Computed values

## BiAs7S12 [Pm], -1.6% biaxial strain in the (010) plane
PET-OMAD-S+D3(BJ) (machine-learned potential) results
remark: doubtful: it relaxed to a cell whose proportions differ from the given one's by over 8%
atomic volume: 19.3 Å3/atom

## ordered ZrIrIn0.5Al0.5 [P-6m2]
r²SCAN results
atomic volume: 17.7 Å3/atom

## FeMgCl6 [R-3], no spin
PBEsol results
atomic volume: 19.6 Å3/atom

## Sn4Si7C [Pm]
r²SCAN results
atomic volume: 22.4 Å3/atom

## Sc2CS [R-3m]
PET-MAD-S 1.6 (machine-learned potential) results
atomic volume: 15.3 Å3/atom

## ordered CuAl0.5Ga0.5O2 [P-6m2]
r²SCAN results
atomic volume: 10.4 Å3/atom

## mercury oxide (HgO) [R3m]
PET-OMat-S (machine-learned potential) results
atomic volume: 18.6 Å3/atom
expt.: HgO (Imm2): volume = 16.13 Å³/atom (diffraction)

## strontium metaniobate (SrNb2O6) [Pbcn]
r²SCAN results
atomic volume: 13.5 Å3/atom
expt.: SrNb2O6 (P21/c): volume = 13.18 Å³/atom (diffraction)